Computed values

| Formula | Space group | System | Method | Remark | top zone-centre optical mode [cm^-1] | experiment |
|---|---|---|---|---|---|---|
| In4PSb3 | P-4m2 | - | WC | without LO-TO splitting | 276 | - |
| Mo3WS5Se3 | Pm, No. 6 | ε_[010] = +2%, uniaxial | PBE+D3(BJ) | without LO-TO splitting | 435 | - |
| GePb3 | P2/m, No. 10 | - | LDA | without LO-TO splitting | 162 | - |
| CuAuNa4P2 | C2/m, No. 12 | - | SevenNet-0 (machine-learned potential) | without LO-TO splitting | 367 | - |
| ordered Sn0.1Si0.9 | Imm2, No. 44 | - | GFN1-xTB (tight binding) | without LO-TO splitting | 473 | - |
| CrZrHf2N4 | Pmm2, No. 25 | - | MACE-MPA-0 (machine-learned potential) | without LO-TO splitting | 534 | - |
| SiCO4 | P4/nbm, No. 125 | - | MACE-MPA-0 (machine-learned potential) | without LO-TO splitting | 1052 | - |
| MoP | P-6m2 | -2% biaxial strain in the (10-10) plane | vdW-DF-cx | without LO-TO splitting | 429 | unstrained MoP (P-6m2): highest zone-centre phonon 409 cm⁻¹ (single crystal, Raman at room temperature) |
| LiCdF3 | Pm-3m | - | PET-MAD-S 1.6 (machine-learned potential) | without LO-TO splitting | 489 | - |
| rock salt stannous telluride | - | ε_biax = +2% in the (110) plane | PBEsol | without LO-TO splitting | 33 | unstrained SnTe (rock salt, Fm-3m): zone-centre TO phonon 3.2 meV (4 K) |
| SnHfPb2O6 | Pmm2, No. 25 | - | MACE-MPA-0 (machine-learned potential) | without LO-TO splitting | 678 | - |
| alpha-molybdenum(IV) telluride | - | ε_biax = -2% in the (0001) plane | rev-vdW-DF2 | without LO-TO splitting | 287 | unstrained MoTe2 (P63/mmc): highest zone-centre phonon 290 cm⁻¹ (micro-Raman) |
| hafnium(IV) silicate | F-43m, No. 216 | ε_biax = -1.5% in the (001) plane | PBE | without LO-TO splitting | 1066 | unstrained HfSiO4 (I41/amd): highest zone-centre phonon 1022 cm⁻¹ (powder, Raman spectroscopy) |
| TlAlTi2S6 | Pmm2 | - | PBE | doubtful: it relaxed to a cell whose proportions differ from the given one's by over 8%; without LO-TO splitting | 554 | - |
| NaBrF | I4/mmm, No. 139 | - | LDA | doubtful; without LO-TO splitting | 367 | - |
| ordered Mg0.5Zn0.5O | C2/m, No. 12 | ε_[010] = +3%, uniaxial | PBEsol | without LO-TO splitting | 560 | - |
| InAlN2 | P3m1 | at 20 GPa | PBEsol | without LO-TO splitting | 815 | - |
| B2 NiAl | Pm-3m | +1% uniaxial strain along [111] | PET-OMAD-S (machine-learned potential) | without LO-TO splitting | 299 | - |
| rock-salt TiB | Fm-3m | - | PW91 | without LO-TO splitting | 512 | - |
| tetragonal barium metatitanate | - | - | PET-MAD-S 1.6 (machine-learned potential) | without LO-TO splitting | 527 | highest zone-centre phonon 515 cm⁻¹ (single crystal, Raman) |
| ordered PtGe0.5Si0.5 | Pm, No. 6 | - | PET-OMat-S (machine-learned potential) | without LO-TO splitting | 382 | - |
| Ni3Pd | Fm-3m | at 8 GPa | MACE-MPA-0 (machine-learned potential) | without LO-TO splitting | 244 | - |
| RuHfN2 | P4/mmm, No. 123 | - | PET-OMat-S (machine-learned potential) | without LO-TO splitting | 492 | - |
| ordered Ga0.5Al0.5Sb | P-4m2, No. 115 | at p = 4 GPa | PBEsol+D3(BJ) | without LO-TO splitting | 364 | - |